Calculated properties

Calculations on CaAlSiH (P3m1) with HSE yield a theoretical minimum direct energy gap of 1.69 eV.
Calculations on the Ba-Cu compound BaCu (R-3m) with r2SCAN+rVV10 yield a net spin moment of 0.00 Bohr magnetons per atom.
Calculations on cesium bismuth copper sulfide (CsBi₂CuS₄) (Cmc2₁) with r2SCAN+rVV10 yield a bulk modulus B0 of 31 GPa.
With r2SCAN+rVV10, we obtain for Ni₅SbSe₂ (I4/mmm) a shear modulus μ of 33 GPa and a tensile modulus of 84 GPa.
With r²SCAN, we obtain for a (001)-oriented surface of lanthanum iron silicide (LaFe₂Si₂) (I4/mmm) an E_surf of 1.42 J m-2.
With HSE06+D3, we obtain for Ga₄Sb₂SiTe (I-42m) a theoretical energy gap of 1.09 eV.
Calculations on the Fe-Co-Al compound Fe₂CoAl₄ (I4/mmm) with r²SCAN yield a mean energy for a set of vacant lattice sites of 0.77 eV.
With r²SCAN, we obtain for the (010) surface of La2Ir2In (C2/c) an E_surf of 0.97 J m-2.
With r2SCANh, we obtain for vanadium indium aluminum phosphide (VIn₁₇Al₁₈P₃₆) (Pm) a theoretical energy gap of 1.92 eV.
With RPBE, we obtain for a (110)-oriented surface of scandium rhodium silicide (Sc₅Rh₄Si₁₀) (P4/mbm) (remark: on (110), next to Sc and Si) a DFT-RPBE energy of side-by-side H₂ dissociation products of -0.46 eV.
With r²SCAN, we obtain for samarium platinum germanide (Sm₂Pt₃Ge₅) (Ibam) a density ρ of 10.98 g cm⁻³, an energy relative to competing phases of 20 meV atom⁻¹ and a density of states at the Fermi energy of 0.25 per eV per atom.
With r²SCAN, we obtain for a (113)-oriented surface of iron aluminum germanide (Fe₆AlGe) (P4/mmm) an E_surf of 2.04 J m-2.
With optB86b-vdW, we obtain for barium cadmium arsenide (Ba₂CdAs₂) (Cmc2₁) a density ρ of 5.56 g cm⁻³ and an energy relative to competing phases of -51 meV atom⁻¹.
With a hydrogen-like model (on r2SCAN+rVV10's band mass), we obtain for a native In interstitial (Inᵢ) in ordered In₀.₂₅Ga₀.₇₅As (P-43m) (remark: a hydrogen-like estimate) a depth of the defect donor level below the conduction band edge (DD-RSH-CAM functional) of 0.00 eV.
Calculations on hashemite (barium chromate(VI)) with HSE yield a theoretical minimum direct energy gap of 4.41 eV. Experimentally, it has a band gap of 2.63 eV (powder, UV-visible diffuse reflectance).
Calculations on HgTi6N4 (Cmcm) with r2SCAN+rVV10 yield a bulk modulus B0 of 217 GPa.
With r²SCAN, we obtain for the (100) surface of Pd3CuGa (Cmcm) an E_surf of 1.54 J m-2.
Calculations on Ca₃F₃N (Pm-3m) with HSE yield a theoretical energy gap of 3.41 eV.
Calculations on a (0001)-oriented niobium gallium carbide MAX phase surface with the study of adsorption in HSE06+D4 (starting from r2SCAN's structures) yield a H adsorption energy (HSE06+D4) of -1.45 eV.
Calculations on Ga₄HgP₄Se (R3m) with G0W0 from r2SCAN (with r2SCAN's spin-orbit coupling added) yield a theoretical minimum direct band gap (G0W0+SOC) of 1.65 eV and a theoretical ΔEg (direct minus fundamental, SOC-corrected G0W0) of 0.00 eV.
Calculations on HfNi₁₆O₄₈Si₁₅ (P1) with r2SCAN+U yield a bulk modulus B0 of 115 GPa.
With r²SCAN, we obtain for strontium samarium iron sulfide (SrSm₂FeS₅) (I4/mcm) a formation energy of -1.95 eV atom⁻¹.
With HSE, we obtain for potassium scandium oxide (KScO₂) (R-3m) a theoretical minimum direct energy gap of 5.89 eV.
With HSE, we obtain for Ba₃Bi₂O₁₆P₄ (C2/c) a theoretical energy gap of 5.60 eV.